First-principles data

Compound; Space group; System; experimental value; Method; Result
TiN; -; -1% [001] uniaxial strain; unstrained TiN (Fm-3m): volume = 9.51 Å³/atom (diffraction); r²SCAN+D3(BJ)-ATM; cell volume per atom 9.3 Å³ per atom
AgNi; No. 123; uniaxial ε_[001] = +2.4%, ε⊥ = 0; -; LDA (VWN); magnetic moment per atom 0.14 μ_B/atom
PbCdSeTe; No. 160; -1.5% (0001) biaxial strain, out-of-plane dimension fixed; -; DFT (PBE); "energy difference ΔE with respect to the unstrained lattice 4.874 meV/atom; mean biaxial stress (tension positive) -1.741 GPa"
NaPbI3; No. 221; -; -; DFT (r2SCAN); average electron effective mass 0.18 m_0